{"formula": "Zr2HgAl", "sg": "P4/mmm", "xc": "PET-OMat-S (machine-learned potential)", "V/N [A^3/atom]": 20}
{"formula": "Cu3Au-type VPt3", "xc": "WC", "density of electronic states g(E) within roughly 0.2 eV on either side of the Fermi level [states/eV per atom]": 1.069, "spin polarization around the Fermi energy [%]": 74.01, "max. atomic spin moment m_s [μ_B]": 1.351, "expt.": "VPt3 (phase not stated): ordered moment = 1 μB (for V, 1.7 K, atomically ordered)"}
{"formula": "VGa12", "sg": "Im-3", "xc": "DFT (PBEsol)", "calculated band gap [eV]": 0.0}
{"formula": "RbClF6", "sg": "R-3m", "case": "using the KClF6 cell parameters", "xc": "HSE06+BSE", "exciton binding energy (lowest direct state) [eV]": 2.660, "excitation energy of the lowest-lying bright excitonic state [eV]": 1.899}
{"formula": "NaTlO", "sg": "Pmmn", "xc": "DFT (PBEsol)", "lattice parameter a [Å]": 3.436, "cell length b [Å]": 4.572, "c-axis length [Å]": 7.429, "mass density [g/cm^3]": 6.925, "average nearest-neighbor distance [Å]": 2.356}
{"formula": "MgLa2CrO6", "sg": "R-3", "xc": "revTPSS", "density of electronic states g(E) within roughly 0.2 eV on either side of the Fermi level [states/eV per atom]": 0.507, "spin polarization around the Fermi energy [%]": 100, "max. atomic spin moment m_s [μ_B]": 1.919}
{"formula": "ScMn2Ga4", "sg": "I4/mmm", "xc": "AM05", "magnetic moment per atom [μB per atom]": 0.6}
{"formula": "rhombohedral double perovskite Ba2BiTaO6", "case": "sheared by +2.4% between the [1-100] and [0001] axes", "xc": "DFT (r2SCAN)", "remark": "doubtful", "directionally averaged hole effective mass (harmonic mean) [m_e]": 0.406}
{"formula": "PbSiCSn", "sg": "Pmm2", "xc": "PET-OMat-S (machine-learned potential)", "V/N [A^3/atom]": 22}
{"formula": "CuAl2-type AgIn2", "case": "uniaxial strain ε = +0.75% along [001]", "xc": "DFT (LDA)", "remark": "doubtful: the k-mesh, or the interpolation on it, may be too coarse", "energy relative to the unstrained structure [meV atom⁻¹]": 0.060, "applied uniaxial stress (σ > 0 for tension) [GPa]": 0.446}
{"formula": "Sr2ScIn3O8", "sg": "R-3m", "xc": "evGW0@r2SCAN", "calculated band gap [eV]": 3.8}
{"formula": "silver(III) oxide (Ag2O3)", "sg": "Fdd2", "case": "+1% (100) biaxial strain", "xc": "hybrid DFT (HSE06)", "calculated minimum direct band gap [eV]": 1.876}
{"formula": "ordered Cd0.2Hg0.8Se0.2Te0.8", "sg": "Imm2", "xc": "SevenNet-l3i5 (machine-learned potential)", "bulk modulus B_0 [GPa]": 35}
{"formula": "NaAlSiO4", "sg": "I-4", "xc": "RPA@r2SCAN", "remark": "doubtful: it includes the strain energy of another functional's geometry", "formation energy [eV per atom]": -3.0, "expt.": "NaAlSiO4 (nepheline, P63): formation enthalpy = -497 kcal/mol (298 K)"}
{"formula": "Ba3FeSn2O9", "sg": "P-3m1", "xc": "optPBE-vdW", "density of electronic states g(E) within roughly 0.4 eV on either side of the Fermi level [states/eV per atom]": 0.153, "spin polarization around the Fermi energy [%]": 30.37, "max. atomic spin moment m_s [μ_B]": 3.200}
{"formula": "zinc blende mercury telluride", "xc": "DFT (PBEsol)", "bulk modulus B_0 [GPa]": 42, "expt.": "bulk modulus = 42.3 GPa"}
{"formula": "ZrSeTe", "sg": "P2_1/m", "case": "at 2 GPa", "xc": "HSE06+D3(BJ)", "calculated band gap [eV]": 0.0}
{"formula": "MoVPt2Se8", "sg": "P2", "xc": "hybrid DFT (HSE06)", "remark": "doubtful", "max. atomic spin moment m_s [μ_B]": 1.804}
{"formula": "Hf2W", "sg": "C2/m", "xc": "DFT (r2SCAN)", "V/N [A^3/atom]": 20}
{"formula": "Al2In2NPAs2", "sg": "Pmm2", "xc": "PET-OMAD-S (machine-learned potential)", "V/N [A^3/atom]": 21}
{"formula": "Hf2TiS2Se4", "sg": "P3m1", "xc": "rMS-RPBEl", "remark": "doubtful: it includes the strain energy of another functional's geometry", "formation energy [eV per atom]": -1.3}
{"formula": "Mg2Hf2Sc", "sg": "I4/mmm", "xc": "PET-OMat-S (machine-learned potential)", "remark": "without LO-TO splitting", "highest phonon wavenumber at q = 0 (without LO–TO splitting) [cm^-1]": 262}
{"formula": "K2AlF6", "sg": "P-3m1", "case": "at 20 GPa", "xc": "OFR2", "V/N [A^3/atom]": 10}
{"formula": "Mn5Ga", "sg": "Cmmm", "xc": "DFT (r2SCAN)", "remark": "doubtful", "magnetic moment per atom [μB per atom]": 0.4}